DFT results

[DFT-r2SCAN] Al₃RhNiNb (I4/mmm, #139): E_f = -0.71 eV atom⁻¹
[PET-OMAD-S (machine-learned potential)] Y3AlO (Pm-3m): Hill shear modulus = 55.35 GPa, E_VRH = 135.9 GPa, elastic modulus C11 = 153.3 GPa, elastic modulus C12 = 48.19 GPa, elastic modulus C44 = 57.30 GPa, ν_VRH = 0.228
[DFT-r2SCAN] Pd4Ag4AlGa (Cmmm): longitudinal sound speed in the polycrystalline material = 4.380 km s⁻¹, polycrystalline transverse sound velocity = 2.123 km s⁻¹, ΘD (elastic) = 284.6 K
[CHGNet 0.3.0+D3(BJ) (machine-learned potential)] Zr₄HfS₃Se₇ (P3m1, #156), uniaxial strain ε = +2% along [112̄0]: atomic volume = 24.0 Å³/atom
[PET-OMat-S (machine-learned potential)] PdLaAs (F4̄3m, #216): bulk elastic modulus = 86 GPa
[BLYP+D3] MgO (P4₂/mnm, #136), uniaxial strain ε = -0.5% along [110]: total energy per atom referenced to zero strain = 0.139 meV/atom, σ (uniaxial, tension positive) = -0.689 GPa
[DFT-HSE06] BSi₂As (I4̄2d, #122), biaxially strained by +0.75% in the (001) plane: calculated minimum direct band gap = 0.617 eV, total energy per atom referenced to zero strain = 1.338 meV/atom, mean in-plane normal stress in the tension-positive convention = 1.751 GPa
[revTPSS] PbAuNaSe₂ (P2/c, #13): calculated Eg = 0.85 eV
[DFT-r2SCAN] Zn₄AuTi (P6/mmm, #191): c-axis resistivity scaling figure of merit (ρ0λ) = 8.588 10⁻¹⁶ Ω m²
[HSEsol] BeSr₂As₂ (Cmc2₁, #36): atomic volume = 25.9 Å³/atom
[HSE06@PBE] GaInP₂ (P3m1, #156), P = 0.5 GPa: calculated minimum direct band gap = 1.438 eV [measured: Ga0.5In0.5P (alloy, F-43m) at ambient pressure: band gap = 1.9 eV (298 K, direct, random alloy (disordered Ga/In))]
[PBEsol+D3(BJ)] In5PAs4 (I-4m2): atomic volume = 26.8 Å³/atom
[TASK] PbSnAu₂Ag₂O₄ (C2, #5), biaxially strained by +1% in the (001) plane: calculated minimum direct band gap = 1.970 eV
[DFT-PBEsol] SnPb₄Te₅ (Immm, #71): calculated Eg = 0.40 eV [measured: Pb0.8Sn0.2Te (alloy, Fm-3m): band gap = 0.21 eV (300 K, p-type, near-surface region, from extrapolation of capacitance curve, electrolyte capacitance-voltage)]
[r2SCAN+rVV10] Cu₃Ni (Pmmm, #47): density of states within about 0.2 eV of the Fermi energy = 0.499 states/eV per atom, ⟨vF⟩ = 4.963 10⁵ m/s
[DFT-PBEsol] LaO (Fddd, #70): E_f = -2.84 eV atom⁻¹
[HSE12] IrPt (Pm-3m) (remark: without LO-TO splitting): highest Γ-point phonon frequency = 145 cm-1
[DFT-r2SCAN] HfPd2Ag (I4/mmm), on the lattice of HfPd2Cu (remark: without LO-TO splitting): highest Γ-point phonon frequency = 211 cm-1
[BEEF-vdW] AuRbF₆ (R3̄, #148): atomic volume = 17.6 Å³/atom
[r2SCANh] Zn3SiGe2P6 (C2): atomic volume = 19.4 Å³/atom
[CHGNet 0.3.0 (machine-learned potential)] Sc2HfTaO (P4/mmm): Hill shear modulus = 26.73 GPa, E_VRH = 72.41 GPa, elastic modulus C11 = 121.2 GPa, elastic modulus C12 = 64.93 GPa, elastic modulus C13 = 70.11 GPa, elastic modulus C33 = 98.08 GPa
[DFT-r2SCAN] zinc blende BeSe (F4̄3m, #216), P = 10 GPa: calculated minimum direct band gap = 5.543 eV [measured: BeSe (zincblende, F-43m) at ambient pressure: smallest direct gap = 5.5 eV (direct gap at zone centre)]
[MACE-MPA-0 (machine-learned potential)] AuYSe₂ (R3̄m, #166): atomic volume = 31.4 Å³/atom
[MACE-MPA-0 (machine-learned potential)] cubic perovskite BaSiO3 (Pm-3m) (remark: without LO-TO splitting): highest Γ-point phonon frequency = 481 cm-1
[SG4] Sn₅PbSe₆ (C2/m, #12): atomic volume = 26.3 Å³/atom
[DFT-r2SCAN] SnSiO4 (Cmmm), -1% uniaxial strain along [001]: wavenumber of the lowest-lying optical phonon at the Brillouin zone centre (negative if imaginary) = 145.8 cm-1, mean phonon thermal conductivity κph at a temperature of 300 K = 36.63 W/(m K), direction-averaged lattice contribution to the thermal conductivity at 300 K with every element isotopically pure = 38.26 W/(m K)
[DFT-HSE06] CuMoTi₂ (P4/mmm, #123): calculated Eg = 0.00 eV
[DFT-r2SCAN] Hg₅Se₃Te₂ (R3m, #160): wavenumber of the lowest-lying optical phonon at the Brillouin zone centre (negative if imaginary) = 14.47 cm-1
[DFT-PBEsol] CrWTiC₃ (P3m1, #156): wavenumber of the lowest-lying optical phonon at the Brillouin zone centre (negative if imaginary) = 106.5 cm-1
[DFT-PBEsol] ZrWGe₂ (P6̄m2, #187): atomic volume = 17.0 Å³/atom
[DFT-PBEsol] zinc-blende AlP (F-43m), +1.5% shear strain between [110] and [001]: wavenumber of the lowest-lying optical phonon at the Brillouin zone centre (negative if imaginary) = 432.4 cm-1, direction-averaged optical dielectric constant = 8.325, directionally averaged long-wavelength refractive index = 2.885 [measured: unstrained AlP (F-43m): electronic permittivity = 7.54, refractive index = 2.97 (at the band-gap energy)]
[rVV10] VSe₂ (R3m, #160), P = 3 GPa: density of states within about 0.2 eV of the Fermi energy = 0.442 states/eV per atom, ⟨vF⟩ = 1.922 10⁵ m/s, spin polarization ratio near the Fermi energy = -63.03 %, largest single-site spin moment (m_max) = 0.856 Bohr magnetons